When Ni3Sn4 in C2/m is calculated with r2SCANh, the incompressibility is 118 GPa.

Experiment gives ScF3 (Pm-3m) a volume of 16.15 Å³/atom (300 K, diffraction). When ScF3 in Pm-3m is calculated with vdW-DF3-opt2, the volume is 16 Å³ per atom.

Experimentally, V5Ge3 (I4/mcm) has a = 9.55, c = 4.83 Å (W5Si3 type). When V5Ge3 in I4/mcm is calculated with GGA-PBEsol, the unit cell dimension a is 9.467 Å and the unit-cell parameter c is 4.778 Å.

Experimentally, Mg4Ta2O9 (P-3c1) has a volume of 10.82 Å³/atom (diffraction). When corundum-type Mg4Ta2O9 in P-3c1 is calculated with r2SCAN+D4, the volume is 11 Å³ per atom.